Computed values

HISS gives InB3N4 (Cm) a volume per atom of 8 A^3/atom.
GGA-PBEsol predicts that SnOs2MnSc2 (P-3m1) has a volume per atom of 16 A^3/atom.
SevenNet-l3i5 (machine-learned potential) predicts that SnB2TiS6 (R-3) has a volume per atom of 20 A^3/atom.
r2SCAN+rVV10 gives Ni2AuCa2 (Immm) a volume per atom of 19 A^3/atom.
r2SCAN+D3(BJ) gives CsCl-type AlRh ([110] axis strained uniaxially by +2%) a volume per atom of 13 A^3/atom.
LDA gives FeNb2 (I4/mcm) a volume per atom of 15 A^3/atom.
GGA-PBEsol predicts that PdTa (P4/nmm) ([100] axis strained uniaxially by +0.8%) has a volume per atom of 16 A^3/atom.
PET-OMAD-S (machine-learned potential) predicts that Ga2Ag2GeO6 (C2/m) (3 GPa) has a volume per atom of 12 A^3/atom.
SCAN gives HgPb3SeTe3 (Amm2) a volume per atom of 33 A^3/atom.
SevenNet-0 (machine-learned potential) predicts that GaNiO3 (P63/mmc) (biaxial ε_∥ = +1%, (11-20) plane) has a volume per atom of 10 A^3/atom.
SevenNet-l3i5 (machine-learned potential) predicts that Zn2Ru3Ge (P2/m) has a volume per atom of 14 A^3/atom.
HSEsol gives Ti2S (P63/mmc) a volume per atom of 15 A^3/atom. In the lab, Ti2S (Pnnm) shows a volume of 14.72 Å³/atom (diffraction).
vdW-DF2 gives Ti4SiC2As (P-6m2) a volume per atom of 14 A^3/atom.
LDA predicts that CoGe2N2S2 (C2/m) (2 GPa) has a volume per atom of 13 A^3/atom.
r2SCAN+D4 predicts that Au2Rb5CsBr4 (C2/m) (biaxial ε_∥ = -1%, (001) plane) has a volume per atom of 42 A^3/atom.
r²SCAN predicts that La4S2TeSeH4 (C2/m) (biaxial ε_∥ = +0.75%, (010) plane) has a volume per atom of 20 A^3/atom.
MEAM (force field) gives PtMo (Pmma) ([001] axis strained uniaxially by +1%) a volume per atom of 15 A^3/atom.
HSEsol predicts that Be3HgS2Te2 (P3m1) has a volume per atom of 21 A^3/atom.
N12 gives Al4AsSbBi2 (P2/m) (0.5 GPa) a volume per atom of 22 A^3/atom.
GGA-PBEsol predicts that LiPbNO (R3m) has a volume per atom of 15 A^3/atom.
GGA-PBEsol gives WTa3Si2 (Fmm2) a volume per atom of 15 A^3/atom.
SevenNet-l3i5+D3(BJ) (machine-learned potential) gives SnAg2MgSe4 (I-42m) (biaxial ε_∥ = -0.5%, (100) plane) a volume per atom of 27 A^3/atom.
GGA-PBEsol gives In2Ni3Se2 shandite a volume per atom of 17 A^3/atom.
GGA-PBEsol predicts that Al5P3As2 (I-4m2) has a volume per atom of 21 A^3/atom.
r2SCAN+D3(BJ) gives TlBi2O4F (C2/m) a volume per atom of 14 A^3/atom.
GGA-PBEsol predicts that In4SbN3 (P-43m) has a volume per atom of 19 A^3/atom.
r²SCAN gives HgNiYGe2 (I-4m2) a volume per atom of 19 A^3/atom.
rev-vdW-DF2 predicts that Si2GeSn (Pmm2) has a volume per atom of 25 A^3/atom.
LDA predicts that Zn2PdBa (R-3m) (biaxial ε_∥ = +2.4%, (0001) plane) has a volume per atom of 23 A^3/atom.
SevenNet-0 (machine-learned potential) gives In4Cu2Ni (R-3m) a volume per atom of 20 A^3/atom.
CHGNet 0.3.0 (machine-learned potential) predicts that GaIn2Y2N5 (R-3m) (biaxial ε_∥ = -2.25%, (10-10) plane) has a volume per atom of 13 A^3/atom.
GGA-PBEsol predicts that Al5CuAg4 (P4/mmm) has a volume per atom of 16 A^3/atom.